Computed values

At the PBE+D3(BJ) level, BiSb<sub>3</sub>Se<sub>3</sub>Te<sub>3</sub> (Pm, No. 6) shows an a-axis lattice constant of 7.226 angstrom, a lattice parameter b of 4.177 angstrom, a cell length c of 9.994 angstrom, a density of 6.768 g/cc, a mean distance to the closest neighbouring atom of 2.930 angstrom and an angle between the a and c axes of the conventional cell of 103.8 degrees. At the GGA-PBEsol level, Se replacing S (Se<sub>S</sub>) in Tl<sub>3</sub>VS<sub>4</sub> (I-43m, No. 217) (1 of 16 replaced) shows an a-axis lattice constant of 7.445 angstrom, an average distance from the dopant atom to the nearest neighboring atom of 2.291 angstrom and a volume change per atom of 0.547 %. At the GGA-PBEsol level, S replacing Cl (SCl) (next to 4 Ag and 2 Na) in NaAgCl<sub>2</sub> (P4/mmm, No. 123) (1 of 16 replaced) shows an a-axis lattice constant of 3.905 angstrom, a cell length c of 5.505 angstrom, a ⟨d<sub>NN</sub>⟩ (dopant site, 6-fold coordination) of 2.574 angstrom and a volume change per atom of 1.023 %. At the GGA-PBEsol level, Cd replacing Hg (CdHg) in HgZnS<sub>2</sub> (P3m1, No. 156) (1 of 9 replaced) shows an a-axis lattice constant of 3.942 angstrom, a cell length c of 6.568 angstrom, a ⟨d<sub>NN</sub>⟩ (dopant site, 4-fold coordination) of 2.493 angstrom and a volume change per atom of -0.122 %. At the PBE+D3(BJ) level, B replacing S (BS) in sulphotsumoite (Bi<sub>3</sub>Te<sub>2</sub>S) (dopant: B, 25%) shows an a-axis lattice constant of 4.263 angstrom, a cell length c of 23.28 angstrom, a ⟨d<sub>NN</sub>⟩ (dopant site, 3-fold coordination) of 2.510 angstrom and a volume change per atom of -1.832 %. According to PBE+D3(BJ), Pb replacing In (PbIn) (site 6 of 8) in In<sub>8</sub>Te<sub>2</sub>Se<sub>3</sub>S<sub>3</sub> (P3m1, No. 156) (dopant: Pb, 4.17%) has an a-axis lattice constant of 4.069 angstrom, a cell length c of 32.96 angstrom, a ⟨d<sub>NN</sub>⟩ (dopant site, 4-fold coordination) of 2.871 angstrom and a volume change per atom of 0.822 %. According to GGA-PBEsol, HfZr<sub>3</sub>C<sub>4</sub> (P4/mmm, No. 123) has an a-axis lattice constant of 3.291 angstrom and a cell length c of 9.311 angstrom. At the GGA-PBEsol level, a thin (110)-oriented layer of InAs (~9 Å thick) shows an a-axis lattice constant of 4.305 angstrom, a lattice parameter b of 6.088 angstrom, a mean distance to the closest neighbouring atom of 2.620 angstrom and a thickness excluding van der Waals radii of 7.029 angstrom. According to GGA-PBEsol, Sb replacing Mo (SbMo) in Ta<sub>2</sub>Mo<sub>2</sub>CN (I-4m2, No. 119) (1 of 10 replaced) has an a-axis lattice constant of 4.378 angstrom, a cell length c of 8.001 angstrom, a ⟨d<sub>NN</sub>⟩ (dopant site, 3-fold coordination) of 2.374 angstrom and a volume change per atom of 1.750 %. According to GGA-PBEsol, Cd replacing Al (CdAl) in Ga<sub>3</sub>AlO<sub>6</sub> (R3, No. 146) (1 of 4 replaced) has an a-axis lattice constant of 5.003 angstrom, a cell length c of 13.48 angstrom, a ⟨d<sub>NN</sub>⟩ (dopant site, 6-fold coordination) of 2.187 angstrom and a volume change per atom of 3.339 %. According to r2SCAN meta-GGA, 4H-SiC has an a-axis lattice constant of 3.078 angstrom and a cell length c of 10.08 angstrom. In experiments on it, a = 3.073, c = 10.053 Å (4H, 300 K, X-ray diffraction). According to PBE+D3(BJ), Cl replacing S (ClS) (next to 2 Pt and 1 Sn) in Sn<sub>2</sub>PtS<sub>2</sub>Se<sub>4</sub> (Cm, No. 8) (1 of 6 replaced) has an a-axis lattice constant of 12.99 angstrom, a lattice parameter b of 3.783 angstrom, a cell length c of 8.505 angstrom, a ⟨d<sub>NN</sub>⟩ (dopant site, 3-fold coordination) of 2.675 angstrom and a volume change per atom of -0.113 %. According to GGA-PBE, Al replacing Ge (AlGe) in LaCu<sub>2</sub>Ge<sub>2</sub> (I4/mmm, No. 139) (1 of 10 replaced) has an a-axis lattice constant of 4.250 angstrom, a cell length c of 10.20 angstrom, a ⟨d<sub>NN</sub>⟩ (dopant site, 5-fold coordination) of 2.476 angstrom and a volume change per atom of 0.367 %. At the GGA-PBE level, LiAgF<sub>2</sub> (Pmn2<sub>1</sub>, No. 31) shows an a-axis lattice constant of 3.133 angstrom, a lattice parameter b of 6.800 angstrom, a cell length c of 5.081 angstrom, a density of 4.688 g/cc, a mean distance to the closest neighbouring atom of 1.985 angstrom and a smallest interatomic separation of 1.869 angstrom. At the GGA-PBEsol level, RuCuAl4 (P4/mmm) shows an a-axis lattice constant of 4.265 angstrom and a cell length c of 5.396 angstrom. According to DFT-LDA, Cs<sub>2</sub>HgF<sub>4</sub> (I4/mmm, No. 139) (biaxially strained by -1.5% in the ordered crystal's own (001) plane) has an a-axis lattice constant of 4.469 angstrom and a cell length c of 14.22 angstrom. Experiment gives unstrained Cs2HgF4 (I4/mmm) a = 4.625 Å (single crystal, single-crystal diffraction). According to GGA-PBEsol, In substituting for Zn in wurtzite ZnSe (P63mc) (1 in 18) has an a-axis lattice constant of 4.012 angstrom, a cell length c of 6.591 angstrom, a ⟨d<sub>NN</sub>⟩ (dopant site, 4-fold coordination) of 2.684 angstrom and a volume change per atom of 2.446 %. At the r2SCAN meta-GGA level, As substituting for Si (site 1 of 4) in TiPt3Si4 (Pm) (1 in 16) shows an a-axis lattice constant of 5.543 angstrom, a lattice parameter b of 3.589 angstrom, a cell length c of 6.206 angstrom, a ⟨d<sub>NN</sub>⟩ (dopant site, 8-fold coordination) of 2.686 angstrom and a volume change per atom of 0.939 %. At the GGA-PBE level, Sc2CSe (R3m) shows an a-axis lattice constant of 3.791 angstrom and a cell length c of 20.64 angstrom. At the GGA-PBE level, In replacing Sn (InSn) (next to 2 Pb and 2 Sn) in Sn<sub>2</sub>PbSi (Pmm2, No. 25) (dopant: In, 12.5%) shows an a-axis lattice constant of 4.403 angstrom, a lattice parameter b of 4.594 angstrom, a cell length c of 6.661 angstrom, a ⟨d<sub>NN</sub>⟩ (dopant site, 4-fold coordination) of 2.859 angstrom and a volume change per atom of -0.363 %. According to PBE+D3(BJ), Cl substituting for Te (site 1 of 2) in Sn2SSeTe2 (P3m1) (1 in 8) has an a-axis lattice constant of 3.922 angstrom, a cell length c of 12.25 angstrom, a ⟨d<sub>NN</sub>⟩ (dopant site, 3-fold coordination) of 2.839 angstrom and a volume change per atom of -0.420 %. At the GGA-PBE level, YSc<sub>2</sub>In<sub>3</sub>N<sub>6</sub> (Cm, No. 8) shows an a-axis lattice constant of 17.02 angstrom, a lattice parameter b of 3.328 angstrom and a cell length c of 5.761 angstrom. At the GGA-PBE level, Sn replacing Al (SnAl) (next to 8 Al and 4 Mo) in NbMoAl<sub>6</sub> (P4/mmm, No. 123) (1 of 24 replaced) shows an a-axis lattice constant of 3.857 angstrom, a cell length c of 8.522 angstrom, a ⟨d<sub>NN</sub>⟩ (dopant site, 12-fold coordination) of 2.887 angstrom and a volume change per atom of 1.709 %. At the r2SCAN meta-GGA level, O replacing N (O<sub>N</sub>) (next to 4 Ta and 2 W) in Ta<sub>3</sub>VW<sub>2</sub>N<sub>6</sub> (Pmm2, No. 25) (dopant: O, 16.7%) shows an a-axis lattice constant of 2.893 angstrom, a lattice parameter b of 8.631 angstrom, a cell length c of 4.988 angstrom, a ⟨d<sub>NN</sub>⟩ (dopant site, 6-fold coordination) of 2.265 angstrom and a volume change per atom of 0.907 %. According to GGA-PBEsol, W has an a-axis lattice constant of 3.154 angstrom, a density of 19.45 g/cc, a mean distance to the closest neighbouring atom of 2.732 angstrom and a smallest interatomic separation of 2.732 angstrom. In experiments on it, a = 3.165 Å (powder, X-ray diffraction standard value) and the density is 19.3 g/cm³ (cubic). At the GGA-PBEsol level, cubic Laves phase HfV<sub>2</sub> shows an a-axis lattice constant of 7.214 angstrom. Measurements on HfV2 (Fd-3m) find a = 7.382 Å (polycrystal, 295 K, powder X-ray diffraction). At the GGA-PBEsol level, Sn replacing Sb (SnSb) in SrPtSb (P-6m2, No. 187) (+0.75% biaxial strain in the (0001) plane (indexed on the ordered cell), 12.5% Sn doping) shows an a-axis lattice constant of 4.545 angstrom, a cell length c of 4.423 angstrom, a ⟨d<sub>NN</sub>⟩ (dopant site, 3-fold coordination) of 2.621 angstrom and a volume change per atom of 0.637 %. According to GGA-PBE, In<sub>2</sub>GaAlO<sub>6</sub> (R3, No. 146) has an a-axis lattice constant of 5.262 angstrom and a cell length c of 13.80 angstrom. At the GGA-PBEsol level, Sn replacing Sb (SnSb) in InAlSb<sub>2</sub> (P-4m2, No. 115) (biaxial ε<sub>∥</sub> = -2.25% on (001), 12.5% Sn) shows an a-axis lattice constant of 4.372 angstrom, a cell length c of 6.545 angstrom, a ⟨d<sub>NN</sub>⟩ (dopant site, 4-fold coordination) of 2.701 angstrom and a volume change per atom of 0.786 %. At the DFT-LDA level, Sn replacing As (SnAs) in Ga<sub>2</sub>AsBi (R3m, No. 160) (1 of 13 replaced) shows an a-axis lattice constant of 4.189 angstrom, a cell length c of 20.82 angstrom, a ⟨d<sub>NN</sub>⟩ (dopant site, 4-fold coordination) of 2.591 angstrom and a volume change per atom of 0.519 %. According to r2SCAN meta-GGA, Cl substituting for Se in PbSnSeTe (R3m) (14.3% Cl) has an a-axis lattice constant of 4.461 angstrom, a ⟨d<sub>NN</sub>⟩ (dopant site, 6-fold coordination) of 3.227 angstrom and a volume change per atom of 2.243 %. At the r2SCAN+D3(BJ) level, Bi<sub>2</sub>Sb<sub>4</sub>Te<sub>9</sub> (Cm, No. 8) shows an a-axis lattice constant of 20.91 angstrom, a lattice parameter b of 4.315 angstrom, a cell length c of 14.40 angstrom, a density of 6.784 g/cc, a mean distance to the closest neighbouring atom of 3.039 angstrom and an angle between the a and c axes of the conventional cell of 129.3 degrees.